RbScTe₂ (R-3m) (under uniaxial strain of -0.5% in the [1-100] direction) was studied in hybrid DFT (HSE06), where its calculated Eg^dir equals 2.245 eV.
Within DFT (PBEsol), hexagonal lithium peroxide (under uniaxial strain of -1.5% in the [11-20] direction) (remark: without LO-TO splitting) is found to have a highest-frequency Γ mode without LO–TO splitting of 829 cm^-1. In experiments on unstrained LiO (P63/mmc), the highest zone-centre phonon is 790 cm⁻¹ (powder, Raman).
Hf₂SiO (P6₃/mmc) was studied in hybrid DFT (HSE06), where its E_form equals -1.3 eV per atom.
Within DFT (PBEsol), Au₃CuAg₂ (C2/m) is found to have a compression modulus of 154 GPa.
Within GAM, AlGa₂NAs₂ (Imm2) (under uniaxial strain of +0.75% in the [100] direction) (remark: without LO-TO splitting) is found to have a highest-frequency Γ mode without LO–TO splitting of 438 cm^-1.
MgIn₂Se₄ (magnesium indium selenide) (R-3m) was studied in r2SCAN+D3(BJ) (remark: without LO-TO splitting), where its highest-frequency Γ mode without LO–TO splitting equals 274 cm^-1.
Lu3TaN4 (Cmmm) was studied in PET-OMAD-S (machine-learned potential) (remark: without LO-TO splitting), where its highest-frequency Γ mode without LO–TO splitting equals 649 cm^-1.
Within PET-MAD-S 1.6 (machine-learned potential), CdSnSSe (R-3m) is found to have a Hill shear modulus of 24.13 GPa, a Young's modulus (Voigt–Reuss–Hill average) of 63.95 GPa, a stiffness matrix element C11 of 90.82 GPa, a stiffness matrix element C12 of 46.24 GPa, a stiffness matrix element C13 of 46.25 GPa and a stiffness matrix element C33 of 88.44 GPa.
Within r2SCAN+SOC, Mg₂HfZr₇Zn₂ (I4mm) (under uniaxial strain of +3% in the [001] direction) is found to have an average volume per atom of 22 A^3/atom.
Within DFT (PBEsol), Sr2AlAsO6 (Fm-3m) (-1% uniaxial strain along [111]) is found to have a wavenumber of the lowest-lying optical phonon at the Brillouin zone centre (negative if imaginary) of 82.82 cm^-1, a mean electronic dielectric constant ε∞ of 4.170, a long-wavelength index of refraction (isotropic average) of 2.042 and a birefringence Δn (ne − no) of -0.002.
SrCaHf₂O₆ (Imm2) was studied in r2SCAN+D3(BJ)-ATM (remark: doubtful: it includes the strain energy of another functional's geometry), where its E_form equals -3.7 eV per atom.
CsKLi₂Te₂ (P4mm) was studied in DFT (PBEsol), where its CBM effective mass equals 0.25 mₑ.
LaC8 (P6/mmm) was studied in MACE-MPA-0 (machine-learned potential), where its compression modulus equals 212 GPa.
Within HISS, V₃MoS₅Se₃ (P3m1) (lattice fixed to that of W₃MoS₅Se₃) is found to have a maximum atom-resolved spin moment of 1.286 Bohr magnetons.
Within sX-LDA, NaGeO₆I (P312) is found to have a calculated bandgap of 5.3 eV.
Within DFT-LDA, Ag₃SO₄F (P-43m) (under uniaxial strain of -1% in the [110] direction) is found to have a strain-induced change in total energy of 0.063 meV/atom and a uniaxial stress (tension positive) of -0.134 GPa.
NaRhSe₂ (R-3m) was studied in DFT (PBEsol), where its E_form equals -0.7 eV per atom.
Within MVS, MgSiO3 (R3c) is found to have a calculated bandgap of 6.8 eV. Measurements on MgSiO3 (enstatite, Pbca) find a band gap of 8.8 eV (300 K, normal-incidence specular reflectance).
B₃N₂As (P3m1) was studied in DFT (PBEsol), where its electronic DOS in a window of about ±0.2 eV centered on the Fermi energy equals 0.103 states/eV per atom.
HgMn₃S₂Te₂ (R3m) was studied in optB88-vdW (remark: not the ground state; doubtful: it includes the strain energy of another functional's geometry), where its E_form equals -0.2 eV per atom.
BaCdSe₂ (P6₃/mmc) was studied in HSE12+SOC, where its average volume per atom equals 29 A^3/atom.
ordered W₀.₇₅Mo₀.₂₅Se₂ (P-6m2) (biaxial ε∥ = +1.2%, (0001) plane) was studied in PBE0, where its calculated bandgap equals 1.9 eV.
Within DFT (PBEsol), In₅Al₂P₄As₃ (R3m) ((0001) in-plane biaxial strain of +2.4%, no out-of-plane cell relaxation) is found to have a wavenumber of the lowest-lying optical phonon at the Brillouin zone centre (negative if imaginary) of 29.48 cm^-1.
Within PBEsol+U, PtHgF₆ (R-3) is found to have a calculated Eg^dir of 1.749 eV.
Within r2SCAN+rVV10, In₅GaP₄Sb₂ (C222) is found to have an E_form of -0.3 eV per atom.
GaAl3P2Sb2 (R3m) was studied in hybrid DFT (HSE06), where its CBM effective mass equals 0.14 mₑ.
Sn₂Ge₃SeTe₄ (Imm2) was studied in DFT (r2SCAN), where its average volume per atom equals 29 A^3/atom.
Within DFT-LDA, LaZrPO₆ (P312) is found to have a calculated bandgap of 2.9 eV.
Within DFT (r2SCAN), Ti₂C (dititanium carbide) (P4₂/mnm) is found to have an electronic DOS in a window of about ±0.2 eV centered on the Fermi energy of 0.610 states/eV per atom, a Drude ħω_p (rms average over x, y and z) of 3.937 eV, an ab-plane unscreened plasma frequency of 3.664 eV, an intraband plasma frequency ωp (E ∥ c) of 4.431 eV, a ρ × λ (directional average) of 11.39 10⁻¹⁶ Ω m² and a resistivity–mean free path product in the basal plane of 13.32 10⁻¹⁶ Ω m².
Within DFT-LDA, β-tellurium trioxide is found to have an average volume per atom of 11 A^3/atom. Experimentally, it has a volume of 11.35 Å³/atom (diffraction).
La4N2S3 (C2/c) (+3% uniaxial strain along [010], other dimensions held) was studied in PET-MAD-S 1.6 (machine-learned potential), where its strain-induced change in total energy equals 8.160 meV/atom and its uniaxial stress (tension positive) equals 3.487 GPa.
Na₄ZnP₂ (R-3m) was studied in SCAN, where its calculated bandgap equals 1.3 eV.